Calculated properties

Task: estimate the DFT-PBEsol result for Rb2OsO2F4 (space group C2/m) (+1.5% shear strain between [010] and [100]) (remark: without LO-TO splitting).
Answer: top zone-centre optical mode 934 cm^-1

Q: What does DFT-r2SCAN give for cubic intermetallic ScZrRuFe (space group F-43m, no. 216) (-2.25% (001) biaxial strain)?
A: The average volume per atom is 15.6 Å^3/atom.

Task: estimate the r2SCAN+D3(BJ) result for MgSe (space group P42/mnm) (+1.6% biaxial strain in the (100) plane) (remark: without LO-TO splitting).
Answer: top zone-centre optical mode 317 cm^-1

Task: estimate the TM result for tetragonal potassium tellurate(VI) (space group I4/mmm, no. 139).
Answer: average volume per atom 14.9 Å^3/atom
In experiments on K2TeO4 (Pnma), the volume is 18.52 Å³/atom (diffraction).

Q: What does DFT-HSE06 give for orthorhombic intermetallic Zr2TiNb6 (space group Fmmm, no. 69) (at 6 gigapascals)?
A: The calculated band gap E_g is 0.00 eV.

Task: estimate the HLE17 result for Ba5V4O15 (space group P-3m1) (remark: doubtful).
Answer: harmonic average of the effective mass of holes over crystal directions 1.769 mₑ

Task: estimate the DFT-HSE06 result for hexagonal Ti4AgSiN2 (space group P-6m2, no. 187).
Answer: average volume per atom 12.8 Å^3/atom

Task: estimate the DFT-PBEsol result for AgAu2TeSe3I (space group Cm).
Answer: harmonic average of the effective mass of holes over crystal directions 0.568 mₑ

Task: estimate the DFT (LDA) result for FeCu4S4 (space group I-42m).
Answer: calculated band gap E_g 0.00 eV

Q: What does DFT-PBEsol give for monoclinic LaLu3N2Se2F2 (space group Cm, no. 8) (+1% (010) biaxial strain)?
A: The average volume per atom is 18.7 Å^3/atom.

Q: What does DFT-r2SCAN give for hexagonal calcium zinc oxysulfide (space group P6_3mc, no. 186)?
A: The lowest Γ-point phonon frequency excluding acoustic modes (imaginary reported as negative) is 70.52 cm^-1, the orientationally averaged electronic relative permittivity ε_r,∞ is 4.438, the directionally averaged long-wavelength refractive index is 2.107 and the optical anisotropy Δn (n_e − n_o) is -0.145.

Q: What does MACE-MPA-0 (machine-learned potential) give for InGa3NP2As (space group Pmm2) (+1.5% biaxial strain in the (001) plane)?
A: The strain energy per atom is 2.715 meV/atom and the average in-plane normal stress (+ tensile, − compressive) is 1.448 GPa.